Task: estimate the revPBE result for a freestanding sheet of PtTe2 (biaxial in-plane strain ε = +2%).
Answer: lowest optical phonon at the zone centre (negative if imaginary) 120.4 cm⁻¹

Q: What does HSE06 give for CaTiAsBr [Pmm2]?
A: The largest spin moment on one atom is 1.562 μB.

Q: What does GFN1-xTB (tight binding) give for GeSi2 [P-3m1] (+3.6% biaxial strain in the (0001) plane, other dimensions held)?
A: The lowest optical phonon at the zone centre (negative if imaginary) is 64.57 cm⁻¹.

Measurements on unstrained SnSb (Fm-3m) find a volume of 28.79 Å³/atom (diffraction).
Task: estimate the PET-OMAD-S (machine-learned potential) result for rock-salt SnSb [Fm-3m] ((001) in-plane biaxial strain of +1%).
Answer: volume 28.6 Å³/atom

Task: estimate the PBEsol result for Zn3S2Se [P3m1] (+2.4% biaxial strain in the (0001) plane).
Answer: static permittivity 10.0

Q: What does WC give for VNb2TaO8 [Pm] (shear strain of +2.25% between the [010] and [100] directions)?
A: The computed band gap is 0.00 eV.

Task: estimate the PBE+U result for AgCdNiF6 [P-31c].
Answer: energy of formation -2.04 eV/atom

Task: estimate the PBEsol result for BaSrHf2O6 [Fm-3m].
Answer: lattice constant a 8.269 Å, density 7.964 g/cm³, mean distance to the nearest neighbour 2.239 Å, shortest distance from Sr to its first shell of neighbours 2.924 Å and longest distance from Sr to its first shell of neighbours 2.924 Å

Task: estimate the HSE06 result for a sheet of WSSe (-1% biaxial strain in its plane) (remark: doubtful: the step to a band edge, which was taken from another method's bands, may not hold here).
Answer: computed band gap 2.38 eV

Q: What does PBEsol give for GaInN2 [R-3m]?
A: The mean electron mass is 0.31 m_e.

Task: estimate the LAK result for Ba2RuSnO6 [P4/mmm].
Answer: volume 14.0 Å³/atom

In the lab, unstrained SiO2 (C2221) shows a volume of 15.08 Å³/atom (diffraction).
Q: What does PET-OMAD-S (machine-learned potential) give for orthorhombic tridymite (SiO2) [C222_1] (-1.5% [010] uniaxial strain)?
A: The volume is 15.2 Å³/atom.

Experimentally, unstrained ZnS (F-43m) has a volume of 20.51 Å³/atom (diffraction).
Q: What does PET-OMat-S (machine-learned potential) give for sphalerite (ZnS) ((001) in-plane biaxial strain of +3%)?
A: The volume is 20.7 Å³/atom.

Task: estimate the PBEsol result for YInAlN3 [C2/m].
Answer: mean electron mass 0.17 m_e

Task: estimate the PBE result for FeIr2Ni [P4/mmm].
Answer: density of states within about 0.2 eV of the Fermi level 1.192 states/eV per atom, mean Fermi velocity 3.118 10⁵ m/s and largest spin moment on one atom 2.751 μB

Q: What does PBEsol give for CoNi2Si6 [I4/mmm]?
A: The density of states within about 0.2 eV of the Fermi level is 0.163 states/eV per atom.

Q: What does LDA give for a freestanding sheet of WTiTe4?
A: The density of states within about 0.2 eV of the Fermi level is 0.711 states/eV per atom.

Q: What does RPBE give for Ba2TiMoO6 [P4/mmm] (remark: doubtful: it includes the strain energy of another functional's geometry)?
A: The energy of formation is -2.51 eV/atom.

Task: estimate the PBEsol result for ScRh3Co3P4 [Pm] (-1.2% uniaxial strain along [010]).
Answer: volume 12.4 Å³/atom

Q: What does PET-OMAD-S (machine-learned potential) give for Si2CGe [P-4m2] ((001) in-plane biaxial strain of +1%)?
A: The energy relative to the unstrained cell is 1.756 meV/atom and the mean in-plane stress, positive in tension is 1.833 GPa.

Task: estimate the PBEsol result for Na2Br3 [R-3c].
Answer: density of states within about 0.2 eV of the Fermi level 0.786 states/eV per atom

Q: What does MACE-MPA-0 (machine-learned potential) give for a freestanding sheet of RuNiCl6 (biaxial in-plane strain ε = +0.5%)?
A: The energy relative to the unstrained cell is 0.273 meV/atom and the mean in-plane stress, positive in tension is 0.206 N/m.

In the lab, RbBr (Fm-3m) shows a formation enthalpy of -389 kJ/mol (298 K).
Q: What does revPBE+D3(BJ) give for CsCl-type RbBr [Pm-3m]?
A: The energy of formation is -2.04 eV/atom.

Q: What does WC give for Ti2PtNiSi4 [Pm] (under biaxial strain of +1% in the (010) plane, other dimensions fixed)?
A: The computed band gap is 0.00 eV.

Task: estimate the SevenNet-l3i5 (machine-learned potential) result for Be2Ta [Fd-3m] (at 9 GPa).
Answer: bulk modulus 222 GPa

Task: estimate the LDA result for K2Na2H4SeS3 [Cm] (+6.75% shear strain between [100] and [010]).
Answer: mean electron mass 0.33 m_e

Task: estimate the PBEsol result for InGaO3 [Cm] (+3% uniaxial strain along [010]).
Answer: hole mass (harmonic mean over directions) 2.012 m_e, energy relative to the unstrained cell 6.527 meV/atom and uniaxial stress, positive in tension 5.905 GPa

In experiments on unstrained SiC (cubic, F-43m), the smallest direct gap is 6.0 eV (300 K).
Task: estimate the HSE06 result for 4H-SiC (under biaxial strain of +1.6% in the (11-20) plane, other dimensions fixed).
Answer: computed smallest direct gap 4.289 eV

Q: What does PBEsol give for a freestanding sheet of Ti2GeO2?
A: The mean distance to the nearest neighbour is 1.973 Å, the height between the outermost atoms is 6.242 Å, the lattice constant a is 3.077 Å and the mean distance from the Ti site to its 2 nearest neighbours is 1.796 Å.

Task: estimate the r2SCAN+rVV10 result for HfSnS4 [P2/m] ((100) in-plane biaxial strain of +3%).
Answer: volume 23.7 Å³/atom

Task: estimate the PBE+U result for MgMnSe2 [Cm] (at the lattice parameters of MgMnS2).
Answer: largest spin moment on one atom 4.385 μB

Task: estimate the MACE-MPA-0 (machine-learned potential) result for Zr2HfGeSi2N8 [Cm].
Answer: bulk modulus 133 GPa